Computed values

Task: estimate the PET-OMat-S (machine-learned potential) result for intermetallic Ni<sub>2</sub>In<sub>3</sub> (P-3m1, trigonal) (remark: without LO-TO splitting).
Answer: highest optical phonon frequency at Γ 209 cm^-1

Q: What does r2SCAN meta-GGA give for a sheet of C (remark: without LO-TO splitting)?
A: The highest optical phonon frequency at Γ is 1597 cm^-1.

Task: estimate the r2SCAN meta-GGA result for GeZrO<sub>4</sub> (Cmmm, orthorhombic) (remark: without LO-TO splitting).
Answer: highest optical phonon frequency at Γ 806 cm^-1
When GeZrO4 (I41/a) is measured, the highest zone-centre phonon is 802 cm⁻¹ (powder, Raman spectroscopy).

Q: What does GFN1-xTB (tight binding) give for ordered InP<sub>0.6</sub>As<sub>0.4</sub> (R3m, rhombohedral) (remark: without LO-TO splitting)?
A: The highest optical phonon frequency at Γ is 345 cm^-1.

Q: What does PET-OMat-S (machine-learned potential) give for NbP (I41md) (-1% biaxial strain in the (110) plane) (remark: without LO-TO splitting)?
A: The highest optical phonon frequency at Γ is 385 cm^-1.
Experimentally, unstrained NbP (non-centrosymmetric body-centred tetragonal (NbAs type), I41md) has a highest zone-centre phonon of 389.2 cm⁻¹ (single crystal, 300 K, polarized micro-Raman).

Task: estimate the vdW-DF2 result for a sheet of NbSe2 (remark: without LO-TO splitting).
Answer: highest optical phonon frequency at Γ 258 cm^-1

Q: What does GGA-PBE give for δ-titanium(II) hydride (Fm-3m, cubic) (remark: without LO-TO splitting)?
A: The highest optical phonon frequency at Γ is 1286 cm^-1.

Q: What does DFT-LDA give for MgZnO2 (P3m1) (remark: without LO-TO splitting)?
A: The highest optical phonon frequency at Γ is 572 cm^-1.